When rhombohedral ZrSiC$_2$ [R3m, no. 160] ((0001) plane strained biaxially by +4.5%) is calculated with GW (G₀W₀@PBEsol), the calculated energy gap is 1.65 eV.
We ran PBE0@PBE on demicheleite-(Cl) (BiSCl) [Pnma] and found that its calculated energy gap is 3.08 eV. In the lab, BiSCl (Pnma) shows a band gap of 1.89 eV (SbSI type).
We ran r2SCAN meta-GGA on Sr2HfRuO6 [No. 127] ((001) plane strained biaxially by +1%) and found that its calculated energy gap is 0.00 eV.
When TiSi [Cmmm] (-3.6% uniaxial strain along [001], other dimensions held) is calculated with r2SCAN meta-GGA, the calculated energy gap is 0.00 eV. Measurements on unstrained TiSi (Pnma) find a band gap of 0 eV (metallic, no gap).
When orthorhombic MoWO$_5$ [Amm2, no. 38] (cell parameters taken from HfWO$_5$) is calculated with DFT-LDA, the calculated energy gap is 0.00 eV.
We ran revPBE+D3 on Cu2BiS3 [P21/c] and found that its calculated energy gap is 0.00 eV.
We ran HSE03 on 4H-silicon carbide (-1% uniaxial strain parallel to [11$\bar{2}$0]) and found that its calculated energy gap is 2.85 eV. Experimentally, unstrained SiC (4H, P63mc) has a band gap of 3.26 eV (below 5 K).
When tetragonal Sc$_8$AlInN$_{10}$ [P4/m, no. 83] (under +3% shear between [110] and [001]) is calculated with DFT (PBE), the calculated energy gap is 0.53 eV.
When rhombohedral PdCoOSe [R3m, no. 160] (+1.5% uniaxial strain parallel to [0001]) is calculated with DFT (PBEsol), the calculated energy gap is 0.00 eV.
When monoclinic Ga$_2$AlN$_3$ [Cm, no. 8] (-1.5% uniaxial strain parallel to [100]) is calculated with HSE06@PBE, the calculated energy gap is 3.91 eV. In the lab, Ga2AlN3 (alloy, P63mc) shows a band gap of 4.09 eV (film, photoluminescence peak).
We ran mBJ on monoclinic Ba$_2$Bi$_2$O$_5$ [P2$_1$/c, no. 14] ((001) plane strained biaxially by +2.4%) and found that its calculated energy gap is 2.68 eV.
We ran DFT (PBE) on monoclinic zirconium dioxide [P2$_1$/c, no. 14] and found that its calculated energy gap is 3.63 eV. As measured, it has a band gap of 5.83 eV (monoclinic, direct).